Simulation summary

1. elpasolite Cs2NaBiF6: PBEsol+D3(BJ) cell volume per atom 18 Å³ per atom [measured: volume 19.40 Å³/atom (diffraction)]
2. α-gallium, (100) plane strained biaxially by -0.5%: PBEsol (remark: doubtful: the k-mesh, or the interpolation on it, may be too coarse) cell volume per atom 19 Å³ per atom [measured: unstrained Ga (Cmce): volume 19.47 Å³/atom (diffraction)]
3. Ba5NiSn3O12 (P31m): PBE+U cell volume per atom 17 Å³ per atom
4. VIrSi2 (Pmc21), (001) plane strained biaxially by -1%: PET-MAD-S 1.6 (machine-learned potential) cell volume per atom 13 Å³ per atom
5. C (Fd-3m): PBE+SOC cell volume per atom 6 Å³ per atom [measured: volume 5.67 Å³/atom (diffraction)]
6. Mg2GaAl3O8 (C2/m): PBE cell volume per atom 10 Å³ per atom
7. Hf4ZrTa5Si6 (P3), (0001) plane strained biaxially by +3.6%: PBEsol cell volume per atom 18 Å³ per atom
8. W2MoO9 (Cmmm): SevenNet-0 (machine-learned potential) cell volume per atom 16 Å³ per atom
9. Ba3Ga3Si2NbO14 (P321): PBEsol cell volume per atom 14 Å³ per atom
10. CdHgTe2 (Cm): r²SCAN+D3(BJ) cell volume per atom 35 Å³ per atom
11. Cd2MnO4 (Fmmm), at 2.5 GPa: LDA cell volume per atom 11 Å³ per atom
12. Pt2Ge (P63/mmc): SevenNet-0 (machine-learned potential) (remark: doubtful: it relaxed to a cell whose proportions differ from the given one's by over 8%) cell volume per atom 16 Å³ per atom
13. CaPb3 (Pm-3m): r2SCAN cell volume per atom 30 Å³ per atom [measured: volume 29.25 Å³/atom (diffraction)]
14. alpha-NiS (P63/mmc), +1.2% biaxial strain in the (0001) plane: PBE cell volume per atom 14 Å³ per atom [measured: unstrained NiS (P63/mmc): volume 13.71 Å³/atom (300 K, diffraction)]
15. NbWS2Se2 (P3m1), (0001) plane strained biaxially by -0.8%: PBE+D3(BJ) cell volume per atom 19 Å³ per atom
16. ZnGeN2 (P-6m2): rVV10 cell volume per atom 14 Å³ per atom [measured: ZnGeN2 (Pna21): volume 11.40 Å³/atom (diffraction)]
17. ScGaN2 (P3m1): PBE cell volume per atom 13 Å³ per atom
18. Sn2SSe (Pmn21), at 6 GPa: LDA cell volume per atom 22 Å³ per atom
19. Ga2NP (P-4m2): r2SCAN cell volume per atom 15 Å³ per atom
20. Mn2S3 (R-3c): rSCAN (remark: not the ground state; doubtful) cell volume per atom 18 Å³ per atom
21. indium bismuthide (InBi) (Immm): LDA cell volume per atom 28 Å³ per atom [measured: InBi (P4/nmm): volume 29.88 Å³/atom (diffraction)]
22. Au2PdAg (F-43m): PET-OMat-S (machine-learned potential) cell volume per atom 17 Å³ per atom
23. Ti2TaCo6Pt3 (Pmm2): r2SCAN cell volume per atom 13 Å³ per atom
24. tetragonal BTO, at 2 GPa: PBEsol cell volume per atom 12 Å³ per atom [measured: BaTiO3 (P4mm) at ambient pressure: volume 12.81 Å³/atom (298 K, diffraction)]
25. HfZr3Se8 (C2/m), +2.4% uniaxial strain along [100]: PET-OMat-S (machine-learned potential) cell volume per atom 27 Å³ per atom
26. CsCoPO4 (P21): PBE+U cell volume per atom 17 Å³ per atom [measured: CsCoPO4 (P21/c): volume 16.73 Å³/atom (diffraction)]
27. GeBi2Sb2S7 (P3m1): LDA cell volume per atom 23 Å³ per atom
28. Sr2OCl2 (Cmmm), at 3 GPa: revPBE cell volume per atom 23 Å³ per atom
29. CSiO4 (P-3m1): r2SCAN cell volume per atom 14 Å³ per atom
30. BaMgHfTiO6 (F-43m): MACE-MPA-0+D3(BJ) (machine-learned potential) cell volume per atom 13 Å³ per atom
31. TiSSe (P3m1): PBE+D3(BJ) cell volume per atom 19 Å³ per atom
32. HfTiSi2O8 (I-4m2), (001) plane strained biaxially by +1.2%: PBE cell volume per atom 11 Å³ per atom